Simulation summary

Crystal & Symmetry & System & Method & Remark & Result & experiment \\
\hline
delafossite PdCoO2 & R-3m & (11-20) surface, 4.2 Å film & r2SCAN & - & electron work function 4.7 eV & PdCoO2 (R-3m): work function 7.8 eV (single crystal, (0001) face, scanning tunnelling microscopy) \\
Ni2GeSi & Pmc21 & (010) surface, 16.8 Å film & PBEsol & - & density of states within about 0.2 eV of the Fermi energy 0.426 states/eV per atom & - \\
BiSbSTe$_2$ & Pm & (010) surface plane, 10.5 Å film & LDA & - & VBM depth below vacuum 5.0 eV & - \\
SnHfS$_2$Se$_2$ & Cm & atomically thin sheet, 1 layer & PBEsol & doubtful: it includes the strain energy of another functional's geometry & enthalpy of formation -0.9 eV/atom & - \\
chalcopyrite copper gallium diselenide & - & silver atom occupying a copper lattice site (AgCu), 1 in 8 & PBEsol & - & energy of substitution 0.3 eV & - \\
AlBN2 & Cm & (010) surface, 5.4 Å film & PBEsol & - & surface energy σ 1.6 J/m^2 & - \\
W2Ag & Fmmm & - & WC & - & density of states within about 0.2 eV of the Fermi energy 0.708 states/eV per atom; average v$_F$ 5.063 10⁵ m/s & - \\
ordered InP$_{0.5}$As$_{0.5}$ & P$\bar{4}$m2 & - & GFN1-xTB (tight binding) & - & cell volume per atom 27 Å³/atom & - \\
Ni & Fm-3m & (111) surface, 6.0 Å film & PBE & - & electron work function 5.1 eV & work function 5.2 eV ((111) face) \\
MgSiN2 & R-3m & (10-10) surface, 4.1 Å film & PBEsol & - & electron work function 3.5 eV & - \\
CdHg2S3 & P3m1 & (11-20) surface, 8.5 Å film & AM05 & - & E$_{vac}$ − E$_{CBM}$ 4.7 eV & - \\
Bi$_2$Sb$_2$Se$_3$Te$_3$ & Pm & atomically thin sheet, 2 layers & PBEsol+D3 & - & cleaving energy 0.5 J/m^2 & - \\
Ga$_3$Ru & P4$_2$/mnm & neutral gallium vacancy (VGa) (3-fold site), 32-atom cell, Ru-rich & PBE & doubtful: it includes the strain energy of another functional's geometry & defect formation energy 2.0 eV & - \\
gamma-indium monoselenide & - & atomically thin sheet, 3 layers & PBE0@PBE & - & computed direct band gap 1.937 eV & bulk InSe (rhombohedral, R3m): smallest direct gap 1.35 eV \\
titanium & - & (11$\bar{2}$0)-oriented film, about 9 Å thick, with Ta for the outermost Ti & PBE & - & mean nearest-neighbor separation 2.765 Å; thickness between the outermost atoms 6.964 Å; shortest interatomic distance between a substituted site and the remainder of the film 2.750 Å & - \\
GeSi$_4$C$_4$Sn & Cm & - & PBE+D3(BJ) & - & density of states within about 0.4 eV of the Fermi energy 0.129 states/eV per atom & - \\
CdHgSTe & P$\bar{4}$m2 & phosphorus atom occupying a sulfur lattice site (PS), 1 in 8 & PBE & - & energy of substitution 1.3 eV & - \\
Ga$_2$InSb$_3$ & Cm & - & PBE & - & unit-cell edge length a 7.789 Å; cell length b 13.47 Å; c lattice constant 4.484 Å; mass per unit volume 5.346 g/cm3; mean nearest-neighbor separation 2.718 Å; average distance between In and its 4 nearest neighbours 2.853 Å & - \\
AuCoAs2 & P-3m1 & (11-20) surface, 5.8 Å film & r2SCAN & doubtful: it includes the strain energy of another functional's geometry & surface energy σ 0.9 J/m^2 & - \\
In2S2Se & C2 & (100) surface, 19.8 Å film & rVV10 & doubtful: it includes the strain energy of another functional's geometry & surface energy σ 0.5 J/m^2 & - \\
Ga4 S1 Se1 Te6 Tl4 & #38 & - & MACE-MPA-0 (machine-learned potential) & - & enthalpy of formation -0.4 eV/atom & - \\
3R-MoSe2 & R3m & sheet, 2 layers & PBE+D3(BJ) & doubtful & E$_{vac}$ − E$_{CBM}$ 4.0 eV & - \\
Sn$_2$Zn$_3$MgO$_8$ & R$\bar{3}$m & - & PBE & - & modulus of rigidity (Hill average) 51.43 GPa; Young's modulus (Voigt–Reuss–Hill average) 138.2 GPa; alloy formation enthalpy from the Fd$\bar{3}$m parent compounds Zn$_2$SnO$_4$ and Mg$_2$SnO$_4$ -1.273 meV per atom; VRH Poisson's ratio 0.343; aggregate compressional wave velocity V$_P$ 6.079 km s⁻¹; polycrystalline transverse sound velocity 2.969 km s⁻¹ & - \\
SnF2 & P41212 & (001) surface, 15.0 Å film & RPBE & - & E$_{vac}$ − E$_{CBM}$ 2.5 eV & - \\
manganese sulfide & R$\bar{3}$m & antimony atom occupying a sulfur lattice site (SbS), 1 in 14 & HSE06 & doubtful: the moment doesn't fit the electron count, so bands are partly filled on this k-mesh & computed largest energy gap near the Fermi level 1.513 eV; computed gap between the highest occupied and lowest unoccupied levels 0.000 eV; total magnetization of the cell 0.500 μB; maximum local spin moment 4.359 μB & - \\
CCTO (calcium copper titanate) & - & - & PBE & - & maximum local spin moment 0.557 μB & ordered moment 1 μB (perovskite-like, powder, for Cu, neutron diffraction) \\
IrRuBr$_6$ & P$\bar{3}$1m & neutral interstitial bromine (Br$_{\mathrm{i}}$), 24-atom cell, from the pure elements & SevenNet-l3i5 (machine-learned potential) & doubtful: it includes the strain energy of another functional's geometry & defect formation energy 2.0 eV & - \\
Al3GaP4 & P63mc & - & PBEsol & doubtful: it includes the strain energy of another functional's geometry & enthalpy of formation -0.5 eV/atom & - \\
ordered Sn$_{0.25}$Si$_{0.75}$C & P3m1 & (11$\bar{2}$0) surface plane, 4.8 Å film & LDA & - & electron work function 5.1 eV & - \\
Ga2TeSe & P3m1 & sheet, 1 layer & PBE+D3 & doubtful & E$_{vac}$ − E$_{CBM}$ 4.2 eV & - \\
molybdenum & - & (111) surface plane, 4.6 Å film & revPBE & - & computed band gap E$_g$ 0.0 eV & bulk Mo (Im-3m): band gap 0 eV (a metal, no gap) \\
Co$_4$YB & P6/mmm & calcium atom occupying an yttrium lattice site (CaY) (20-fold site), 1 in 6 & PBEsol & - & energy of substitution 1.3 eV & - \\